| crystal | symmetry | system | functional | result | experimental value |
|---|---|---|---|---|---|
| delafossite AgScO2 | R-3m | - | NEVPT2 | Cr³⁺ ⁴T2 band energy 2.095 eV; Cr³⁺ ⁴T1(F) band energy 3.11 eV | - |
| LaZn11 | I41/amd | - | DFT (r2SCAN) | ΔHf -0.27 eV per atom | formation enthalpy = -257 kJ/mol (give or take 0.024, at 298 K, by solution calorimetry in tin) |
| AgCuAl2S4 | I-42m | - | DD-r2SCANH with spin-orbit coupling | DD-r2SCANH minimum direct gap minus fundamental gap 0.00 eV | - |
| Sc2O2S | P63/mmc | (0001) surface | r2SCAN+rVV10 | surface energy σ 1.16 J/m2 | - |